Computed values

cinnabar-phase HgSe (P3_121)
functional: PBEsol
remark: doubtful
electronic DOS in a window of about ±0.2 eV centered on the Fermi energy: 0.434 states/eV per atom

cubic PtZn (P2_13)
functional: TPSS
electronic DOS in a window of about ±0.2 eV centered on the Fermi energy: 0.401 states/eV per atom

La2FeAlO6 (Fm-3m), at 12 GPa
functional: PBEsol
remark: doubtful: the cells may be in different spin or electronic states, so their differences needn't come from the stated change
electronic DOS in a window of about ±0.2 eV centered on the Fermi energy: 0.419 states/eV per atom
spin polarization near the Fermi level: -99.99 %
largest local spin magnetic moment μ_spin: 0.801 μB

tetragonal LiO2Ti (P4/mmm)
functional: PBEsol
electronic DOS in a window of about ±0.2 eV centered on the Fermi energy: 0.273 states/eV per atom
mean Fermi velocity ⟨v_F⟩: 5.650 10⁵ m/s
Hill-averaged shear modulus G_H: 134.0 GPa
modulus of elasticity (Hill average): 331.6 GPa
stiffness matrix element C11: 312.4 GPa
stiffness matrix element C12: 180.9 GPa

Fe3PtB2 (Fmm2), on the lattice of Fe3NiB2
functional: PBE
electronic DOS in a window of about ±0.2 eV centered on the Fermi energy: 0.575 states/eV per atom
spin polarization near the Fermi level: -16.53 %
largest local spin magnetic moment μ_spin: 1.989 μB

trigonal NW2 (P-31m), +1% isotropic strain within the (0001) plane
functional: PBEsol
electronic DOS in a window of about ±0.2 eV centered on the Fermi energy: 0.476 states/eV per atom

cubic CoTi (Pm-3m), at 12 gigapascals
functional: RPBE
electronic DOS in a window of about ±0.2 eV centered on the Fermi energy: 0.895 states/eV per atom
mean Fermi velocity ⟨v_F⟩: 3.530 10⁵ m/s
spin polarization near the Fermi level: 38.33 %

TiTa (Cmmm), +3% biaxial strain in the (001) plane, other dimensions held
functional: PBEsol
electronic DOS in a window of about ±0.2 eV centered on the Fermi energy: 1.856 states/eV per atom
mean Fermi velocity ⟨v_F⟩: 3.403 10⁵ m/s
elastic strain energy: 31.52 meV atom⁻¹
half-trace of the in-plane stress tensor (compression negative): 9.509 GPa

tetragonal AlNbRu2 (P4/mmm), ε_[100] = +2.4%, uniaxial
functional: r2SCAN
electronic DOS in a window of about ±0.2 eV centered on the Fermi energy: 0.281 states/eV per atom

rock-salt HfN (Fm-3m)
functional: PBEsol
electronic DOS in a window of about ±0.2 eV centered on the Fermi energy: 0.302 states/eV per atom
mean Fermi velocity ⟨v_F⟩: 11.01 10⁵ m/s
Hill-averaged shear modulus G_H: 167.0 GPa
modulus of elasticity (Hill average): 421.0 GPa
stiffness matrix element C11: 650.5 GPa
stiffness matrix element C12: 114.1 GPa
observed: shear modulus 202 GPa (cubic), Young's modulus 420 GPa (ceramic, 298 K, 5% porosity), C11 679 GPa (295 K, neutron scattering), C12 119 GPa (295 K, neutron scattering)

W2MoN3 (Amm2), +3% biaxial strain in the (010) plane, other dimensions held
functional: PBE
electronic DOS in a window of about ±0.2 eV centered on the Fermi energy: 0.602 states/eV per atom
half-trace of the in-plane stress tensor (compression negative): 22.84 GPa

FeO (Fm-3m)
functional: r2SCAN
electronic DOS in a window of about ±0.2 eV centered on the Fermi energy: 0.543 states/eV per atom
mean Fermi velocity ⟨v_F⟩: 3.631 10⁵ m/s
spin polarization near the Fermi level: -100 %
largest local spin magnetic moment μ_spin: 3.665 μB
observed: ordered moment 4.03 μB (for Fe, for the composition Fe₀.₉₉O, at 8 K, by neutron diffraction, on a powder)

Fe4RhCo3 (P4/mmm), -1.2% biaxial strain in the (001) plane
functional: PBEsol
electronic DOS in a window of about ±0.2 eV centered on the Fermi energy: 0.810 states/eV per atom
spin polarization near the Fermi level: -61.05 %
largest local spin magnetic moment μ_spin: 2.809 μB
elastic strain energy: 2.223 meV atom⁻¹
half-trace of the in-plane stress tensor (compression negative): -2.586 GPa

tetragonal GeN2Sn (I-42d)
functional: rSCAN
remark: doubtful
electronic DOS in a window of about ±0.2 eV centered on the Fermi energy: 0.024 states/eV per atom

cubic CoFeO6Pb2 (Fm-3m), at 12 gigapascals
functional: LDA
electronic DOS in a window of about ±0.2 eV centered on the Fermi energy: 0.624 states/eV per atom
spin polarization near the Fermi level: -13.35 %
largest local spin magnetic moment μ_spin: 2.232 μB

S2Ta, sheet, biaxially strained in plane by +1.5%
functional: PBEsol
electronic DOS in a window of about ±0.2 eV centered on the Fermi energy: 0.751 states/eV per atom
elastic strain energy: 6.947 meV atom⁻¹
mean in-plane stress (σ_xx + σ_yy)/2 (negative in compression): 2.331 N/m

V6SbN2 (P312)
functional: r2SCAN
electronic DOS in a window of about ±0.2 eV centered on the Fermi energy: 0.795 states/eV per atom

orthorhombic CoFeNiPt (Pmmm)
functional: PBEsol
electronic DOS in a window of about ±0.2 eV centered on the Fermi energy: 0.729 states/eV per atom
mean Fermi velocity ⟨v_F⟩: 3.666 10⁵ m/s
spin polarization near the Fermi level: -39.94 %
largest local spin magnetic moment μ_spin: 2.847 μB

hexagonal MoP (P-6m2), +2.4% isotropic strain within the (0001) plane
functional: PBEsol
electronic DOS in a window of about ±0.2 eV centered on the Fermi energy: 0.453 states/eV per atom
mean Fermi velocity ⟨v_F⟩: 5.558 10⁵ m/s
elastic strain energy: 18.96 meV atom⁻¹
half-trace of the in-plane stress tensor (compression negative): 8.710 GPa

L12 MnPt3 (Pm-3m)
functional: RPBE
electronic DOS in a window of about ±0.2 eV centered on the Fermi energy: 0.796 states/eV per atom
mean Fermi velocity ⟨v_F⟩: 4.135 10⁵ m/s
spin polarization near the Fermi level: 29.65 %
largest local spin magnetic moment μ_spin: 3.612 μB
observed: ordered moment 3.6 μB (for Mn)

orthorhombic CGe3Si4 (Amm2), ε_[010] = -1.6%, uniaxial
functional: rVV10
remark: doubtful
electronic DOS in a window of about ±0.2 eV centered on the Fermi energy: 0.124 states/eV per atom

trigonal MoN2W (P3m1), +5.4% shear, axes [11-20] and [1-100]
functional: PBE
electronic DOS in a window of about ±0.2 eV centered on the Fermi energy: 0.363 states/eV per atom
elastic strain energy: 19.67 meV atom⁻¹
shear stress τ: 11.13 GPa

bcc Al
functional: PBE
electronic DOS in a window of about ±0.2 eV centered on the Fermi energy: 0.433 states/eV per atom
energy relative to fcc: 100.4 meV atom⁻¹

cubic AgLaO3 (Pm-3m), at 5 gigapascals
functional: PBE
electronic DOS in a window of about ±0.2 eV centered on the Fermi energy: 0.175 states/eV per atom